DFT results

Calculations on the (001) surface of Ni (Fm-3m) (8.7 Å film) with CHGNet 0.3.0 (machine-learned potential) yield a surface energy γ of 2.0 J m-2. Measurements on Ni (Fm-3m) find a mean surface energy of 2.28 J/m² (solid-vapor surface). With DFT-PBEsol, we obtain for W₃Ni (Pm-3m, No. 221) a lattice constant a of 3.860 Å, a mass density of 17.62 g cm⁻³, an average nearest-neighbor distance ⟨dNN⟩ of 2.730 Å and a separation of the closest pair of atoms of 2.730 Å. Calculations on a neutral N interstitial in InGaAl2N4 (Pm) (32-atom cell) with HSE06@PBE (remark: doubtful) yield a calculated widest DOS gap near the Fermi level EF of 1.745 eV. Calculations on CaZn₃Pd₂ (Cmmm, No. 65) with DFT-PBE yield an avg. distance from Zn to its 6 NNs of 2.614 Å. With DFT-r2SCAN, we obtain for a sheet of ZrTiSe₄ an electron affinity of 5.5 eV. With GW (G0W0 from PBE), we obtain for zinc-blende gallium(III) phosphide (F-43m, No. 216) a calculated band gap Eg of 2.1 eV. In experiments on GaP (F-43m), the band gap is 2.26 eV (300 K). With DFT-PBE, we obtain for the (110) surface of VCo2Sn (Fm-3m) (6.4 Å film) an electron work function of 4.5 eV. With MACE-MPA-0+D3(BJ) (machine-learned potential), we obtain for a vanadium atom occupying a Mo lattice site (site 1 of 2) in W₂Mo₂S₃Se₅ (P3m1, No. 156) (on 1 of 6 sublattice sites) a ΔE_sub of 0.2 eV. Calculations on a sheet of Sb2AsPO8 with DFT-r2SCAN yield a mixing enthalpy ΔH_mix with respect to SbAsO₄ and SbPO₄ in the same 2D structure of 6.763 meV per atom. With DFT-PBE, we obtain for ScGa₂AlO₆ (R3, No. 146) an electron band mass of 0.36 m_e. Calculations on a (110) slab of mercuric telluride (F-43m, No. 216) (thickness t = 14.1 Å) with DFT-HSE06 yield a calculated direct gap Eg,dir of 0.769 eV. In the lab, bulk HgTe (F-43m) shows a band gap of 0.0 eV (300 K). Calculations on a neutral Li monovacancy in alpha-lithia (supercell of 48 atoms, under lithium-rich conditions) with PET-OMat-S+D3(BJ) (machine-learned potential) yield an energy of formation of 3.6 eV.